{"formula": "Al₃P₂N", "sg": "P3m1, No. 156", "xc": "PET-OMAD-S (machine-learned potential)", "ΔE_f [eV/atom]": -0.59}
{"formula": "InB₃P₄", "sg": "P-43m, No. 215", "xc": "DFT (PBEsol)", "ΔE_f [eV/atom]": 0.04}
{"formula": "WMoC₂", "sg": "P-6m2, No. 187", "xc": "r2SCAN meta-GGA", "ΔE_f [eV/atom]": -0.22}
{"formula": "Li₂CuSb", "sg": "P6₃/mmc, No. 194", "xc": "PET-OMAD-S (machine-learned potential)", "ΔE_f [eV/atom]": -0.41}
{"formula": "L12 PdAu₃", "sg": "Pm-3m, No. 221", "xc": "DFT (PBEsol)", "ΔE_f [eV/atom]": -0.07, "experiment": "PdAu3 (alloy, Fm-3m): formation enthalpy = -32 kJ/mol (298 K, direct reaction calorimetry)"}
{"formula": "GaBP₂", "sg": "P-4m2, No. 115", "xc": "AM05", "ΔE_f [eV/atom]": -0.20}
{"formula": "IrCuAl4", "sg": "I422", "xc": "RPBE", "remark": "doubtful: it includes the strain energy of another functional's geometry", "ΔE_f [eV/atom]": -0.41}
{"formula": "B1 LaS", "xc": "DFT (PBEsol)", "ΔE_f [eV/atom]": -2.25, "experiment": "formation enthalpy = -456 kJ/mol (298 K)"}
{"formula": "Mg₃CdAg₄", "sg": "Im-3m, No. 229", "xc": "r2SCAN meta-GGA", "remark": "doubtful: it includes the strain energy of another functional's geometry", "ΔE_f [eV/atom]": -0.18}
{"formula": "TiTaCN", "sg": "P3m1", "xc": "PET-OMat-S (machine-learned potential)", "ΔE_f [eV/atom]": -1.05}
{"formula": "TiNbTaAl5", "sg": "P4/mmm", "xc": "r2SCAN meta-GGA", "ΔE_f [eV/atom]": -0.39}
{"formula": "SrIn2", "sg": "P63/mmc", "xc": "DFT-LDA", "ΔE_f [eV/atom]": -0.57}
{"formula": "Ti₂InN MAX phase", "xc": "DFT (PBEsol)", "ΔE_f [eV/atom]": -1.22}
{"formula": "gamma-MoC", "sg": "P-6m2", "xc": "r2SCAN meta-GGA", "ΔE_f [eV/atom]": -0.21, "experiment": "formation enthalpy = -8.4 kJ/mol, or -0.0435 eV/atom (simple hexagonal, 298 K)"}
{"formula": "La₄PSe₃", "sg": "Pm-3m, No. 221", "xc": "PET-OMAD-S (machine-learned potential)", "ΔE_f [eV/atom]": -1.81}
{"formula": "Cu₃InGa₂O₆", "sg": "C2/m, No. 12", "xc": "DFT-LDA", "remark": "doubtful: it includes the strain energy of another functional's geometry", "ΔE_f [eV/atom]": -1.50}